Calculated properties

Calculations on ZGP (P$\bar{4}$m2) ((001) in-plane biaxial strain of +3%, no out-of-plane cell relaxation) with HSE yield a computed band gap of 0.79 eV. Experimentally, unstrained ZnGeP2 (chalcopyrite, I-42d) has a band gap of 2.2 eV (0 K, direct). Calculations on K2Li4PSb (Pmm2) with GGA-PBEsol yield a hole mass (harmonic mean over directions) of 0.374 m_e, a shear modulus (Hill average) of 12.64 GPa, a Young's modulus (Hill average) of 31.47 GPa, a Poisson's ratio (Hill average) of 0.245 and a longitudinal speed of sound in a polycrystal of 4.093 km/s. Calculations on ZnNbF$_6$ (P312) (at p = 10 GPa) with r²SCAN yield a lowest optical phonon at the zone centre (negative if imaginary) of 102.3 cm⁻¹. Calculations on HfZrMoCo (P4mm) with r²SCAN yield an energy of formation of -0.16 eV per atom. With r²SCAN+D3(BJ)-ATM, we obtain for La3BiSe3 (C2/m) a computed smallest direct gap of 1.291 eV. With HSE12s+SOC, we obtain for Ba$_3$SnS$_4$ (Pmm2) a computed band gap of 1.25 eV. Calculations on Ga$_5$N$_2$As$_3$ (Imm2) with PET-MAD-S 1.6 (machine-learned potential) (remark: without LO-TO splitting) yield a top optical phonon of 613 cm⁻¹. Calculations on Zn2Cd2SeS3 (P1) with GGA-PBEsol yield a volume of 21.8 Å³ per atom. With r²SCAN, we obtain for InBPSb (P2$_1$/m) (remark: doubtful: it relaxed to a cell whose proportions differ from the given one's by over 8%; without LO-TO splitting) a top optical phonon of 858 cm⁻¹. With MEAM (force field), we obtain for MoPt2-type VPt$_2$ (+1% (001) biaxial strain) a volume of 14.5 Å³ per atom. In experiments on unstrained VPt2 (Immm), the volume is 14.39 Å³/atom (diffraction). Calculations on Al2ScZn (F-43m) with GGA-PBEsol yield a volume of 16.8 Å³ per atom. With SevenNet-0 (machine-learned potential), we obtain for CuNiSn4 (P4/mmm) an energy of formation of -0.10 eV per atom. Calculations on La$_2$CuSi (Pmmm) with r²SCAN+SOC yield a volume of 25.0 Å³ per atom. With rev-vdW-DF2, we obtain for Ti$_2$MoAl (P4/mmm) a computed band gap of 0.00 eV. Calculations on LaNiPdAs$_2$ (I$\bar{4}$m2) (+1% (110) biaxial strain) with r²SCAN yield a volume of 18.6 Å³ per atom. Calculations on CoNi$_3$V$_2$Si$_6$ (Fmm2) with AM05 yield a density of states within about 0.4 eV of the Fermi level of 0.552 states/eV per atom and an energy of mixing from Co2VSi3 and Ni2VSi3 in the P-4m2 structure of -18.24 meV/atom.